First-principles data

According to DFT-r2SCAN, monoclinic Ca4PSbBr2 (space group P2/m) (with the lattice vectors of Ca4PAsBr2) (remark: without LO-TO splitting) has an ω_max(Γ) of 275 cm-1.
According to DFT-PBEsol, tetragonal SrPd2Au4 (space group I4/mmm) (remark: without LO-TO splitting) has an ω_max(Γ) of 218 cm-1.
At the DFT-PBEsol level, tetragonal SrRhGe3 (space group I4mm) (under an applied pressure of 10 GPa) (remark: without LO-TO splitting) shows an ω_max(Γ) of 288 cm-1.
At the DFT-HSE06 level, tetragonal RuPt (space group P4/mmm) (shear strain of +4.5% between the [100] and [001] directions) (remark: without LO-TO splitting) shows an ω_max(Γ) of 220 cm-1.
According to DFT-r2SCAN, trigonal CsCaLaI6 (space group P312) (remark: without LO-TO splitting) has an ω_max(Γ) of 181 cm-1.
According to DFT-r2SCAN, orthorhombic Pt3Au6ZnHg2 (space group Cmm2) ((100) biaxial strain, ε = +1%) (remark: without LO-TO splitting) has an ω_max(Γ) of 170 cm-1.
According to DFT-r2SCAN, monoclinic Ba2LaNbO6 (space group C2/m) (under uniaxial strain of +1% in the [010] direction) (remark: without LO-TO splitting) has an ω_max(Γ) of 761 cm-1.
At the DFT-HSE06 level, ilmenite-type MnGeO3 (space group R-3) (remark: without LO-TO splitting) shows an ω_max(Γ) of 712 cm-1.
According to CHGNet 0.3.0 (machine-learned potential), C49 HfSi2 (space group Cmcm) (remark: without LO-TO splitting) has an ω_max(Γ) of 367 cm-1.
At the DFT-r2SCAN level, orthorhombic ordered Ge0.75Si0.25 (space group Pmma) ((010) biaxial strain, ε = +3%) (remark: without LO-TO splitting) shows an ω_max(Γ) of 386 cm-1.
At the DFT-r2SCAN level, CaAuF5 (space group P-1) (+1% biaxial strain in the (001) plane) (remark: without LO-TO splitting) shows an ω_max(Γ) of 605 cm-1.
At the CHGNet 0.3.0 (machine-learned potential) level, hexagonal GeC (space group P-6m2) ((0001) biaxial strain, ε = -1%) (remark: without LO-TO splitting) shows an ω_max(Γ) of 897 cm-1.
At the rigid-ion Morse (force field) level, pyrochlore Sc2Si2O7 (remark: without LO-TO splitting) shows an ω_max(Γ) of 935 cm-1.
According to DFT-HSE06, CdZn3Se4 (space group R3m) (+1.2% biaxial strain in the (11-20) plane) (remark: without LO-TO splitting) has an ω_max(Γ) of 230 cm-1.
According to DFT-r2SCAN, Li2CaTiO4 (space group I-42m) (remark: without LO-TO splitting) has an ω_max(Γ) of 723 cm-1.
At the DFT (LDA) level, CuBr3 (space group C2/m) (remark: doubtful: the cells may differ in a second way, such as a distortion that only some of them made, so their differences needn't come from the stated change; without LO-TO splitting) shows an ω_max(Γ) of 230 cm-1.
According to PET-MAD-S 1.6 (machine-learned potential), Cd2Zn3 (space group P-3m1) (remark: without LO-TO splitting) has an ω_max(Γ) of 192 cm-1.
At the DFT-PBEsol level, tetragonal Y3Pd2Al (space group P4/mmm) (remark: without LO-TO splitting) shows an ω_max(Γ) of 243 cm-1.
According to DFT-PBEsol, CuCNS (space group P63mc) (+1% biaxial strain in the (10-10) plane, other dimensions held) (remark: without LO-TO splitting) has an ω_max(Γ) of 2152 cm-1. Measurements on unstrained CuCNS (3-layer polytype, R3m) find a highest zone-centre phonon of 2173 cm⁻¹ (powder, Raman).
According to DFT-HSE06, tetragonal WMoSn (space group I4/mmm) (under an applied pressure of 1.5 GPa) (remark: without LO-TO splitting) has an ω_max(Γ) of 266 cm-1.
According to DFT-PBEsol, monoclinic Ta2WO8 (space group Cm) (remark: without LO-TO splitting) has an ω_max(Γ) of 981 cm-1.
According to DFT-PBEsol, TlLiCd3O4 (space group Cm) (remark: without LO-TO splitting) has an ω_max(Γ) of 520 cm-1.
At the DFT-PBEsol level, rhombohedral CdCN2 (space group R-3m) (under uniaxial strain of -0.75% in the [1-100] direction) (remark: without LO-TO splitting) shows an ω_max(Γ) of 2044 cm-1.
According to DFT-HSE06, SrLaO4 (space group Cm) (+1.5% biaxial strain in the (100) plane) (remark: without LO-TO splitting) has an ω_max(Γ) of 1207 cm-1.
At the PET-OMAD-S (machine-learned potential) level, rhombohedral Au3NbSeTe3 (space group R3m) (remark: without LO-TO splitting) shows an ω_max(Γ) of 268 cm-1.
At the DFT (LDA) level, cubic antiperovskite K3OI (remark: without LO-TO splitting) shows an ω_max(Γ) of 245 cm-1.
At the DFT-PBEsol level, orthorhombic Ga4NP2Sb (space group Pmm2) (remark: without LO-TO splitting) shows an ω_max(Γ) of 414 cm-1.
According to DFT-r2SCAN, ZrNbSi2Sb2 (space group P4mm) (remark: without LO-TO splitting) has an ω_max(Γ) of 337 cm-1.
At the DFT-PBEsol level, cubic ordered TaGe0.25Sn0.75 (space group P-43m) (remark: without LO-TO splitting) shows an ω_max(Γ) of 245 cm-1.
At the DFT-PBEsol level, tetragonal Ca2Pd (space group I4/mmm) (remark: without LO-TO splitting) shows an ω_max(Γ) of 211 cm-1.
At the r2SCAN+rVV10 level, orthorhombic ordered Sn3Te0.5Se1.5 (space group Amm2) (remark: without LO-TO splitting) shows an ω_max(Γ) of 163 cm-1.
At the SevenNet-0+D3(BJ) (machine-learned potential) level, trigonal In2NP (space group P3m1) (remark: without LO-TO splitting) shows an ω_max(Γ) of 474 cm-1.